DFT results

tetragonal FeO (I-4m2, No. 119) by r²SCAN+U -> highest magnetic moment on any atom 3.30 μB, saturation magnetic polarisation J<sub>s</sub> 0.00 T, lowest energy among non-FM spin configurations, referenced to FM -127 meV per magnetic atom; vs measured: FeO (Fm-3m): ordered moment 4.03 μB (for Fe, for the composition Fe₀.₉₉O, at 8 K, by neutron diffraction, on a powder)
Bi2CuO4 (P4/ncc) by r²SCAN+U+rVV10 -> highest magnetic moment on any atom 0.65 μB, saturation magnetic polarisation J<sub>s</sub> 0.00 T, lowest energy among non-FM spin configurations, referenced to FM -8 meV per magnetic atom; vs measured: ordered moment 0.85 μB (for Cu, by neutron diffraction)
tetragonal Sr<sub>2</sub>Bi (P4/nmm, No. 129) by r2SCAN meta-GGA -> highest magnetic moment on any atom 0.21 μB, saturation magnetic polarisation J<sub>s</sub> 0.00 T, lowest energy among non-FM spin configurations, referenced to FM -6 meV per magnetic atom
Ce4NiSb4 (P63/mmc) by r2SCAN meta-GGA (remark: the magnetic order is undecided) -> highest magnetic moment on any atom 1.03 μB, saturation magnetic polarisation J<sub>s</sub> 0.00 T, unsigned degree of spin polarisation at E<sub>F</sub> 0.00 %, lowest energy among non-FM spin configurations, referenced to FM -1 meV per magnetic atom
LiTiP2O7 (P21) by r²SCAN+U (remark: the magnetic order is undecided) -> highest magnetic moment on any atom 0.71 μB, saturation magnetic polarisation J<sub>s</sub> 0.09 T, lowest energy among non-FM spin configurations, referenced to FM 0.0 meV per magnetic atom
tetragonal LiVP (P4/nmm, No. 129) by r2SCAN meta-GGA -> highest magnetic moment on any atom 0.89 μB, saturation magnetic polarisation J<sub>s</sub> 0.00 T, unsigned degree of spin polarisation at E<sub>F</sub> 0.00 %, lowest energy among non-FM spin configurations, referenced to FM -48 meV per magnetic atom
rhombohedral BiNiO<sub>3</sub> (R3, No. 146) by r²SCAN+U -> highest magnetic moment on any atom 1.67 μB, saturation magnetic polarisation J<sub>s</sub> 0.00 T, lowest energy among non-FM spin configurations, referenced to FM -51 meV per magnetic atom; vs measured: BiNiO3 (P-1): ordered moment 1.76 μB (for Ni, 5 K, neutron powder diffraction)
Ni3V2O8 (P21/c) by r²SCAN+U -> highest magnetic moment on any atom 1.68 μB, saturation magnetic polarisation J<sub>s</sub> 0.00 T, lowest energy among non-FM spin configurations, referenced to FM -15 meV per magnetic atom; vs measured: Ni3V2O8 (Cmce): ordered moment 2.4 μB (single crystal, for Ni, 0.1 K, single-crystal neutron diffraction)
tetragonal Ga<sub>3</sub>CrO<sub>6</sub> (I-4m2, No. 119) by r²SCAN+U -> highest magnetic moment on any atom 2.42 μB, saturation magnetic polarisation J<sub>s</sub> 0.00 T, lowest energy among non-FM spin configurations, referenced to FM -8 meV per magnetic atom
rhombohedral KCr<sub>2</sub>Te<sub>4</sub> (R-3m, No. 166) by r²SCAN+rVV10 -> highest magnetic moment on any atom 3.18 μB, saturation magnetic polarisation J<sub>s</sub> 0.00 T, unsigned degree of spin polarisation at E<sub>F</sub> 0.00 %, lowest energy among non-FM spin configurations, referenced to FM -13 meV per magnetic atom
rhombohedral Ni<sub>5</sub>Pt<sub>6</sub> (R-3m, No. 166) by r2SCAN meta-GGA (remark: the magnetic order is undecided) -> highest magnetic moment on any atom 1.07 μB, saturation magnetic polarisation J<sub>s</sub> 0.00 T, unsigned degree of spin polarisation at E<sub>F</sub> 0.00 %, lowest energy among non-FM spin configurations, referenced to FM -1 meV per magnetic atom
monoclinic La<sub>4</sub>O<sub>4</sub>(O<sub>2</sub>)<sub>3</sub> (C2/m, No. 12) by r2SCAN meta-GGA -> highest magnetic moment on any atom 0.38 μB, saturation magnetic polarisation J<sub>s</sub> 0.00 T, lowest energy among non-FM spin configurations, referenced to FM -2 meV per magnetic atom
monoclinic Cu<sub>3</sub>Al<sub>10</sub>Se<sub>17</sub> (C2, No. 5) by r2SCAN meta-GGA (remark: the magnetic order is undecided) -> highest magnetic moment on any atom 0.18 μB, saturation magnetic polarisation J<sub>s</sub> 0.02 T, unsigned degree of spin polarisation at E<sub>F</sub> 91 %, lowest energy among non-FM spin configurations, referenced to FM 0.0 meV per magnetic atom
tetragonal Mn<sub>4</sub>GeBi (P4/nmm, No. 129) by r2SCAN meta-GGA -> highest magnetic moment on any atom 3.71 μB, saturation magnetic polarisation J<sub>s</sub> 0.03 T, unsigned degree of spin polarisation at E<sub>F</sub> 4 %, lowest energy among non-FM spin configurations, referenced to FM -157 meV per magnetic atom
monoclinic Ca<sub>2</sub>MnTiO<sub>6</sub> (P2<sub>1</sub>/c, No. 14) by r2SCAN meta-GGA -> highest magnetic moment on any atom 2.44 μB, saturation magnetic polarisation J<sub>s</sub> 0.00 T, lowest energy among non-FM spin configurations, referenced to FM -17 meV per magnetic atom
Ti4NiAg4 (I4/mmm) by r2SCAN meta-GGA (remark: the magnetic order is undecided) -> highest magnetic moment on any atom 0.29 μB, saturation magnetic polarisation J<sub>s</sub> 0.00 T, unsigned degree of spin polarisation at E<sub>F</sub> 0.00 %, lowest energy among non-FM spin configurations, referenced to FM -2 meV per magnetic atom